Simulation summary

compound  space group  functional  remark  result  experimental value
CeUO5  C2/c  r2SCAN  -  volume 16.1 Å³ per atom  -
Tl₃NdTm₂Se₆ (thallium neodymium thulium selenide)  C2/m  HSE06  4f levels left out  calculated least direct gap 2.03 eV; calculated band gap with spin-orbit coupling 1.63 eV; calculated least direct gap with spin-orbit coupling 1.86 eV  -
Pt₂Ga intermetallic  Pnma  r2SCAN  -  volume 14.9 Å³ per atom  Pt2Ga (Pmma): volume 14.67 Å³/atom (diffraction)
Y5PSe4  I4/mmm  r2SCAN  -  shear modulus 44.3 GPa; Young's modulus 113 GPa; Poisson ratio 0.27; density 5.54 g/cm³; hydrostatic bulk modulus 83.1 GPa; universal anisotropy index 1.1  -
RbNaSrBr4  P21/m  r2SCAN with spin–orbit coupling  -  valence spin splitting 0.00 meV; valence spin splitting coefficient α 0.00 eV Å; conduction spin splitting 0.00 meV; conduction spin splitting coefficient α 0.00 eV Å  -
CrRh₆Ir₂ intermetallic  C2/m  r2SCAN  -  electrons per atom (filled shells, Cr 3d) 4.9; band centre from the Fermi level (filled shells, Cr 3d) -2.46 eV; electrons per atom (filled shells, Rh 4d) 8.2; band centre from the Fermi level (filled shells, Rh 4d) -3.19 eV; electrons per atom (filled shells, Ir 5d) 7.8; band centre from the Fermi level (filled shells, Ir 5d) -3.69 eV  -
NiAuF₅ (nickel gold fluoride)  C2/c  r2SCAN+U  -  formation energy -1.58 eV per atom  -
Y₆SbP₃S₂  C2/m  r2SCAN  -  states at the Fermi level per eV per atom of its element (Y 4d) 0.45; states at the Fermi level per eV per atom of its element (Sb 5s) 0.002; states at the Fermi level per eV per atom of its element (Sb 5p) 0.12; states at the Fermi level per eV per atom of its element (P 3p) 0.069; states at the Fermi level per eV per atom of its element (S 3p) 0.063  -
C₁₃H₁₄N₂O₅S  P1̄  r2SCAN+rVV10  -  electron density of states mass 12 m_e; effective density of conduction states at 300 K 9.8e+20 per cm³; distance to the next conduction band 0.01 eV; hole mass 8.6 m_e; hole density of states mass 7.6 m_e; effective density of valence states at 300 K 5.2e+20 per cm³  -
W₃O₆(P₂O₇)  P2₁/m  r2SCAN+U  -  electrons per atom (filled shells, W 5d) 3.2; band centre from the Fermi level (filled shells, W 5d) -6.19 eV; electrons per atom (filled shells, P 3p) 1.0; band centre from the Fermi level (filled shells, P 3p) -7.89 eV; electrons per atom (filled shells, O 2p) 4.8; band centre from the Fermi level (filled shells, O 2p) -5.48 eV  -
Zn3AsIBr2  Pm  HSE06  -  calculated least direct gap 2.39 eV; calculated band gap with spin-orbit coupling 2.33 eV; calculated least direct gap with spin-orbit coupling 2.33 eV  -
Ba₃CeTiS₆ (barium cerium titanium sulfide)  R3̄c  HSE06  -  calculated least direct gap 2.09 eV  -
Rb₂LiScBr₆ (rubidium lithium scandium bromide)  Fm3̄m  r2SCAN+rVV10  -  nearest neighbours (Sc–Br) 2.63 Å; nearest neighbours (Li–Br) 2.68 Å; nearest neighbours (Rb–Br) 3.75 Å  -
Sr₄Pt₂Cu intermetallic  R3̄m  r2SCAN  -  unscreened plasma energy of free electrons 2.99 eV; lowest plasmon 9.95 eV; sunlight absorbed by an opaque piece 47 %; daylight through a 10 nm film 35 %; width of hyperbolic range 0.00 eV; mean interband ε2 from 800 to 2500 nm 28  -
TaNiCu2  Pmmn  r2SCAN  -  wavelength (dip in reflectance) 600 nm; reflectance (dip in reflectance) 52 %  -
ZrGeTe  P4/nmm  r2SCAN  -  unscreened plasma energy of free electrons 3.44 eV; least unscreened plasma energy over polarisations 1.19 eV; lowest plasmon 17.58 eV; sunlight absorbed by an opaque piece 57 %; daylight through a 10 nm film 33 %; width of hyperbolic range 0.34 eV  -